Simulation summary

crystal & symmetry & system & functional & calculated smallest direct gap [eV] & measured \\
\hline
silicon disulfide (SiS$_2$) & - & slab cut parallel to the (110) plane, around 10 Å in thickness & r²SCAN & 2.815 & - \\
orthorhombic ordered Ga$_{0.5}$Al$_{0.5}$As & Pmn2$_1$ & - & SCAN & 1.524 & - \\
rhombohedral ordered InSe$_{0.5}$S$_{0.5}$ & R3m & 2D form, 4-layer & r²SCAN & 1.168 & - \\
rhombohedral ordered InTe$_{0.5}$Se$_{0.5}$ & R3m & - & HSE06@PBE & 0.570 & - \\
wurtzite MgSe & P63mc & (10-10) surface, 11.0 Å film & PBE+D3(BJ) & 2.683 & bulk MgSe (zinc blende, F-43m): band gap 4.05 eV (300 K) \\
(110) chalcopyrite silver gallium sulfide surface & - & film thickness 10.0 Å & r²SCAN & 2.121 & bulk AgGaS2 (I-42d): band gap 2.7 eV (300 K, thermal gap) \\
monoclinic silicon phosphide (SiP) & C2/m & 2D form, 1L & HSE06@PBE & 2.676 & bulk SiP (Cmc21): band gap 1.71 eV \\
(11$\bar{2}$0) trigonal ordered HgS$_{0.5}$Se$_{0.5}$ surface & P3m1 & film thickness 8.7 Å & HSE03 & 1.437 & - \\
(0001) α-alumina surface & R$\bar{3}$c & film thickness 6.5 Å & HSE06@PBE & 6.873 & bulk Al2O3 (sapphire, R-3c): band gap 8.86 eV (perpendicular orientation) \\
(0001) β-germanium nitride surface & - & film thickness 4.7 Å & PBE & 0.332 & - \\
HInO2 & Pmn21 & (100) surface, 10.0 Å film & LAK & 2.269 & HInO2 (Pmn21): optical gap 3.7 eV (at an unstated temperature, by diffuse reflectance, on a powder) \\
BaSe2 & C2/c & (010) surface, 9.6 Å film & HSE06@PBE & 1.824 & - \\
monoclinic BaSnS$_2$ & P2$_1$/c & - & r²SCAN & 2.101 & band gap 2.4 eV (monoclinic) \\
(11$\bar{2}$0) trigonal MgZn$_2$Te$_3$ surface & P3m1 & film thickness 4.4 Å & r²SCAN & 3.015 & - \\
wurtzite zinc oxide & - & - & HSE06@PBE & 2.466 & band gap 3.2 eV (wurtzite) \\
2H-aluminum phosphide & - & - & BLYP & 2.520 & AlP (zincblende, F-43m): smallest direct gap 3.63 eV (4 K, optical) \\